Calculations on BaWF6 (Fm-3m) with SevenNet-l3i5 (machine-learned potential) yield a mean atomic volume of 24.7 Å3/atom.
Calculations on YSc2In2N5 (Cm) (+4.5% biaxial strain in the (001) plane) with DFT-PBEsol yield a mean atomic volume of 13.1 Å3/atom.
Calculations on SrO2 (Cmcm) with DFT-r2SCAN yield a mean atomic volume of 17.4 Å3/atom. Experimentally, SrO2 (I4/mmm) has a volume of 13.76 Å³/atom (diffraction).
With DFT-HSE06, we obtain for HfIr2Ga (I4/mmm) (-0.8% biaxial strain in the (001) plane) a mean atomic volume of 15.4 Å3/atom.
Calculations on HgZn5Te6 (C222) with DFT-r2SCAN yield a mean atomic volume of 29.6 Å3/atom.
With DFT (LDA), we obtain for CaMgSn (P4/nmm) a mean atomic volume of 25.7 Å3/atom. In the lab, CaMgSn (Pnma) shows a volume of 26.68 Å³/atom (diffraction).
Calculations on In2Al2AsSb3 (P-4m2) with TPSS yield a mean atomic volume of 30.8 Å3/atom.
Calculations on InGa3Al4P8 (R3m) with DFT-r2SCAN yield a mean atomic volume of 21.1 Å3/atom.
With DFT-PBEsol, we obtain for AuCuZnAl (F-43m) a mean atomic volume of 14.2 Å3/atom.
Calculations on HfRu2Cd (P4/mmm) with DFT (LDA) yield a mean atomic volume of 15.6 Å3/atom.
With TM, we obtain for Li3PTe4 (I-42m) a mean atomic volume of 28.5 Å3/atom.
With DFT-PBEsol, we obtain for Ag2Ga2STe3 (C2) (at p = 3 GPa) a mean atomic volume of 25.6 Å3/atom.
With DFT (LDA), we obtain for Ba2Ga (I4/mmm) a mean atomic volume of 37.1 Å3/atom.
Calculations on Cs2TlGaCl6 (Fm-3m) with DFT-r2SCAN yield a mean atomic volume of 31.5 Å3/atom.
With optB86b-vdW, we obtain for FrCsAt2 (P4/mmm) (+1.6% equibiaxial strain in (001)) a mean atomic volume of 52.0 Å3/atom.
With TM, we obtain for TiSi2O6 (P-31m) a mean atomic volume of 8.7 Å3/atom.
With WC, we obtain for Rb3RhH6 (Fm-3m) (ε_[110] = -2.4%, uniaxial) a mean atomic volume of 15.9 Å3/atom.
Calculations on Ti3Nb2Co (P4/mmm) with MACE-MPA-0 (machine-learned potential) yield a mean atomic volume of 16.1 Å3/atom.
With rev-vdW-DF2, we obtain for In2Al2PAs3 (P-4m2) (-1% equibiaxial strain in (110)) a mean atomic volume of 25.4 Å3/atom.
With rVV10, we obtain for K2YO6I (Fm-3m) (+2% biaxial strain in the (001) plane) a mean atomic volume of 14.9 Å3/atom.
Calculations on MgSiN2 (Cm) with DFT-r2SCAN yield a mean atomic volume of 10.6 Å3/atom.
With DFT-HSE06, we obtain for AgIr2Cu (P4/mmm) a mean atomic volume of 14.4 Å3/atom.
Calculations on CsZn2BO3Cl2 (R32) with MS1 yield a mean atomic volume of 23.5 Å3/atom.
Calculations on MgHfN2 (I41/amd) with DFT-r2SCAN yield a mean atomic volume of 11.1 Å3/atom.